Computed values

LaAu, (110)-oriented film, ≈10 Å thick, La → Y substitution at the outermost La sites by LDA → work function 3.53 eV
ScInN2 [C2/m], (010) surface, 8.1 Å film by LDA → work function 4.57 eV
YSc2In2N5 [C2/m], (100) surface, 4.7 Å film by PBEsol → work function 5.00 eV
(110)-oriented RuFe₂Ni surface [#123], 6.3 Å thick by PBE → work function 4.85 eV
γ-TiCu [P4/nmm], (101) surface, 11.1 Å film by PBE → work function 4.31 eV
NbSe₂ [#194], nanosheet, 3-layer stack by PBE+D3(BJ) → work function 5.58 eV; vs experiment: NbSe2 (P63/mmc): work function = 5.9 eV
MgAg2Al [Fm-3m], (110) surface, 6.9 Å film by PBE+D3 → work function 4.25 eV
(11-20)-oriented Ni₂Al₅ surface [#166], 5.7 Å thick by r²SCAN → work function 4.34 eV